First-principles data

1. SrAg2Si2 (I4/mmm), neutral Si interstitial, 25-atom cell: RPBE+D3 mean density of states in a window of roughly ±0.4 eV centred on EF 0.255 states/eV per atom
2. O3-NaCoO2 (R-3m), (11-20) surface, 7.3 Å film: PW91 (remark: doubtful: it includes the strain energy of another functional's geometry) surface energy γ 1.6 J m-2
3. Rb2SbCl6 (Fm-3m), (111) surface, 17.5 Å film: PBEsol workfunction 5.3 eV
4. PtTe2 (P-3m1), Te_Pt[0] center, 27 atoms/cell: PBEsol mean density of states in a window of roughly ±0.4 eV centred on EF 0.430 states/eV per atom
5. Ga2AlAsSb2 (Imm2): HSE06@PBE calculated max. energy gap near EF 0.953 eV, calculated highest occupied to lowest unoccupied eigenvalue gap 0.953 eV
6. ZnAl2O4 (I4_1/amd), Pb_Al center, 1 of 8 replaced: PBEsol (remark: doubtful: it includes the strain energy of another functional's geometry) energy of substitution 7.8 eV
7. ordered Mg0.75Zn0.25O (Pm-3m): PW91 energy relative to the composition-weighted average of MgO and ZnO in their Fm-3m forms -5.457 meV atom⁻¹
8. ScGaAl2O6 (R3): MACE-MPA-0 (machine-learned potential) bulk modulus 194 GPa
9. NiSi2 (Fm-3m), neutral Si-on-Ni antisite, 24-atom cell, Ni-rich: LDA (remark: doubtful: it includes the strain energy of another functional's geometry) defect formation energy 3.6 eV
10. ZrSiO4 (I41/amd): HSE06@PBE calculated max. energy gap near EF 6.870 eV, calculated highest occupied to lowest unoccupied eigenvalue gap 6.870 eV; vs measured: band gap = 6.5 eV (body-centred tetragonal, approximate experimental value)
11. PdAu, thin film exposing the (001) face, thickness ≈ 12 Å, indexed as {111} in the underlying cubic cell, Ni substituted for the outermost Pd: PBEsol net magnetic moment μ 0.1 Bohr magnetons per atom
12. Cd3SSeTe (Cm): Stillinger-Weber (force field) softest optical mode frequency at q = 0 (negative if unstable) 77.53 1/cm
13. CuPt-ordered In0.5Ga0.5Sb, V_Ga[0] center, 28-atom simulation cell, with respect to the elemental phases: PET-OMat-S (machine-learned potential) defect formation energy 1.9 eV
14. Ti3Co2NiSi3 (Amm2): PBE softest optical mode frequency at q = 0 (negative if unstable) 112.0 1/cm
15. In2Ga4PSb5 (Pm), Sb_In[0] center (next to 1 P and 3 Sb), 24 atoms/cell: r2SCAN+SOC mean density of states in a window of roughly ±0.4 eV centred on EF 0.154 states/eV per atom
16. CaMg9FeCo (P-6m2): PBEsol volume 21 Å³ per atom
17. CsFe2SiAs (I4mm), (100) slab, 5.5 Å thick layer: PBE workfunction 2.2 eV
18. NiW, thin film exposing the (110) face, thickness: approx. 9 Å: r²SCAN workfunction 4.4 eV
19. C15 HfW2 (Fd-3m), Sc substituting for Hf, 1 in 8: PBE (remark: doubtful: it includes the strain energy of another functional's geometry) energy of substitution 0.7 eV
20. GaAlO3 (P1), Al_Ga[0] center (6-fold site), 30 atoms/cell: HSE06@PBE calculated max. energy gap near EF 4.837 eV, calculated highest occupied to lowest unoccupied eigenvalue gap 4.837 eV; vs measured: GaAlO3 (alloy, R-3c): band gap = 6.45 eV (film, XPS energy-loss onset)
21. B4PN3 (P-43m): MACE-MPA-0+D3(BJ) (machine-learned potential) G_Hill 103.8 GPa, aggregate Young's modulus Y (VRH) 269.1 GPa, highest phonon frequency at q = 0 for the cell used in the calculation 847.7 1/cm, energy relative to the composition-weighted average of BN and BP in their F-43m forms 544.3 meV atom⁻¹
22. Ge5Si7 (P1), In_Ge center (site 5 of 5), 1 of 10 replaced: MACE-MPA-0 (machine-learned potential) energy of substitution 1.0 eV
23. B3Al2As5 (C2), (100) slab, 4.1 Å thick layer: PBE E_vac − E_VBM 4.5 eV
24. Al3AsSb2 (P3m1), Si_Sb center (site 4 of 4), 6.25% Si substitution: PBE (remark: doubtful) net spin magnetization integrated over the cell 0.349 μ_B, highest spin moment of any atom 0.042 μ_B
25. WSeTe (P-6m2), Bi substituting for W (next to 6 Te), 1 in 8: r2SCAN+D3(BJ) unit-cell parameter a 3.428 angstrom, unit-cell parameter c 14.40 angstrom, average distance from the dopant site to its 6 nearest neighbors 3.026 angstrom, relative change in mean atomic volume 6.249 %
26. ordered Hf0.25Ti0.75O2 (Cmmm), V_O[0] center (site 1 of 3), 24 atoms/cell: PBEsol (remark: doubtful: the moment doesn't fit the electron count, so bands are partly filled on this k-mesh) net spin magnetization integrated over the cell 1.626 μ_B, highest spin moment of any atom 0.294 μ_B
27. elpasolite Cs2NaYF6 (Fm-3m): r²SCAN unit-cell parameter a 9.013 angstrom; vs measured: a = 9.057 Å (powder X-ray diffraction)
28. marcasite FeTe2, Sb_Te center, 1 of 16 replaced: PBE unit-cell parameter a 5.289 angstrom, b-axis length 6.255 angstrom, unit-cell parameter c 3.853 angstrom, average distance from the dopant site to its 3 nearest neighbors 2.583 angstrom, relative change in mean atomic volume -0.384 %
29. ordered In0.4Al0.6P (Cm), V_Al[0] center (site 1 of 2), 30-atom simulation cell, with respect to the elemental phases: PBEsol defect formation energy 5.0 eV
30. zinc-blende AlP, (110) slab, 11.6 Å thick layer: PBE CBM depth below vacuum 4.5 eV
31. CsRbNa2H4O4 (Cm): PBE+D4 electron effective mass 0.51 m₀
32. TaC (P6_3mc), (11-20) slab, 5.1 Å thick layer: PBE workfunction 4.1 eV; vs measured: TaC (Fm-3m): work function = 3.8 eV